DFT results

formula, symmetry, theory, bulk modulus [GPa], expt.
rock-salt MnN, Fm-3m, r2SCAN, 204, "MnN (I4/mmm): bulk modulus = 173 GPa (powder, X-ray diffraction in a diamond anvil cell)"
C₄₁Si₃₉, C2, r2SCAN, 230, -
AuCa, Cmcm, r2SCAN, 53, -
Ag₄AsHg₄O₁₆V₃, Cmc2₁, r2SCAN, 46, -